Crystal; Symmetry; Case; experiment; Theory; Remark; Result
Al5In2As4P3; R3m; -; -; PET-OMat-S (machine-learned potential); without LO-TO splitting; maximum zone-center phonon frequency (no LO-TO splitting) 428 cm^-1
Al2PtNiCo3Ti3; Cm; [010] axis strained uniaxially by -1.2%; -; PBEsol; -; "mean density of states in a window of roughly ±0.2 eV centred on E_F 0.719 states/eV per atom; degree of spin polarisation around E_F 7.42 %; maximum site-projected spin moment 0.703 Bohr magnetons; E(ε) − E(0) 1.173 meV/atom; σ_uniaxial (tensile > 0) -2.193 GPa"
CuAgGa2Se4; P1; -; -; HSE06; doubtful: it includes the strain energy of another functional's geometry; relative energy vs. I-4 ordering 62.56 meV/atom
Al3Se2S; C2/c; -; -; PET-MAD-S 1.6 (machine-learned potential); -; cell volume per atom 19 Å³/atom
PbMg2Se2Te; Immm; +0.75% uniaxial strain along [001]; -; HSE06; -; "cell parameter a 4.053 Å; b 6.110 Å; cell parameter along the c axis 12.51 Å; volumetric mass density 5.804 g/cm^3; mean nearest-neighbor separation 2.787 Å; minimum distance from Mg to its nearest neighbors 2.662 Å"
AgRb3H4; Imm2; -; -; r2SCAN; -; "volumetric mass density 3.467 g/cm^3; mean nearest-neighbor separation 2.154 Å; cell parameter a 6.222 Å; b 8.761 Å; cell parameter along the c axis 6.472 Å; average distance from the Rb site to the atoms in its nearest-neighbour shell 3.034 Å"
MnNaRb2H6; P-3m1; -; -; HSE06; -; maximum site-projected spin moment 2.131 Bohr magnetons
C14H24N2NiO15P4; C2/c; 1.5 GPa; C14H24N2NiO15P4 (C2/c) at ambient pressure: volume = 9.56 Å³/atom (293 K, diffraction); r2SCAN+rVV10; -; cell volume per atom 9 Å³/atom
GaBa; P-1; -; -; r2SCAN; -; cell volume per atom 33 Å³/atom
Pd2AgCu2In; P-6m2; at 16 GPa; -; r2SCAN; -; volume strain ε_V -8.731 %
CoPt2W; Cmcm; -; -; r2SCAN+rVV10; doubtful; cell volume per atom 14 Å³/atom
RbFr3BrCl3; Amm2; -; -; PBEsol; -; "speed of sound (shear waves, polycrystal) 1.175 km s⁻¹; Debye temperature Θ_D from the average sound velocity 111.8 K"
Ni5PdCo3Fe3; Pmm2; 16 GPa; -; AM05; -; net magnetization 1.3 μB/atom
Pt2ZrSe3Te3; P31m; fixed TiPt2Se3Te3 cell; -; HSE06+D3(BJ); doubtful; calculated smallest direct gap 0.384 eV
PbGeAs2O8; C2/m; -; -; AM05; doubtful; harmonic average of the effective mass of holes over crystal directions 1.855 mₑ
Au4Zr; I4/m; (001)-plane biaxial strain: -1%; -; r2SCAN; -; "mean density of states in a window of roughly ±0.2 eV centred on E_F 0.357 states/eV per atom; E(ε) − E(0) 1.264 meV/atom; half-trace of the in-plane stress tensor (compression negative) -1.020 GPa"
NiRhPdGa; F-43m; -; -; LDA; -; net magnetization 0.2 μB/atom
WNbCN; Pm; (001)-plane biaxial strain: -1.5%; -; PBEsol; -; cell volume per atom 12 Å³/atom
Pt2NbSe4Te2; Cm; -; -; r2SCAN+rVV10; -; mean density of states in a window of roughly ±0.2 eV centred on E_F 0.463 states/eV per atom
NbIn3P2Cl2; Fmm2; -; -; LDA; -; calculated VBM–CBM gap 0.0 eV
C2H6O6; P21/c; -; -; r2SCAN+D3(BJ); -; electron band mass 3.68 mₑ
Li3SbS3; R-3; +2% biaxial strain in the (0001) plane; -; r2SCAN; doubtful; cell volume per atom 21 Å³/atom
Ca8Ni3Pt; Pm; -2.4% uniaxial strain along [001], other dimensions held; -; HSE06; -; calculated VBM–CBM gap 0.0 eV
CoPO; P213; -; -; PET-OMAD-S (machine-learned potential); -; cell volume per atom 10 Å³/atom
Bi4Sc2Ba3; C2/m; (100)-plane biaxial strain: -1.5%; -; WC; -; calculated smallest direct gap 0.475 eV
PdFe7; I4/mmm; -; -; LDA; -; net magnetization 2.0 μB/atom
Cu4MgCaSr2Sb4; C2/m; (001)-plane biaxial strain: -0.5%; -; PET-OMAD-S (machine-learned potential); -; cell volume per atom 23 Å³/atom
alpha-As2Te3; C2/m; (100)-plane biaxial strain: -2.4%; unstrained As2Te3 (monoclinic, C2/m): band gap = 1.0 eV (0 K); r2SCAN-L; -; calculated VBM–CBM gap 0.4 eV
α-CO; -; 1 GPa; -; DD-RSH-CAM; -; calculated VBM–CBM gap 12.2 eV
Tl2PbCaSe2Br2; R3m; -; -; rev-vdW-DF2; -; E_form -1.1 eV atom⁻¹
Zn3Hg3S4Se2; P3m1; [11-20] axis strained uniaxially by +0.75%; -; PET-OMat-S+D3(BJ) (machine-learned potential); -; "E(ε) − E(0) 0.213 meV/atom; σ_uniaxial (tensile > 0) 0.386 GPa"
Ni3P2; P-4m2; [100] axis strained uniaxially by +2%; -; r2SCAN; -; "mean density of states in a window of roughly ±0.2 eV centred on E_F 0.726 states/eV per atom; E(ε) − E(0) 1.762 meV/atom; σ_uniaxial (tensile > 0) 1.930 GPa"